Simulation summary

PdCl3 (palladium trichloride) (space group Immm, orthorhombic) by r2SCAN+rVV10 -> density 4.10 g/cm³, energy above competing phases 39 meV/atom, cohesive energy 2.72 eV/atom
C11b NbSi2 (space group I4/mmm) by DFT (r2SCAN) -> volume 15 Å³ per atom [expt.: NbSi2 (P6222): volume 14.60 Å³/atom (diffraction)]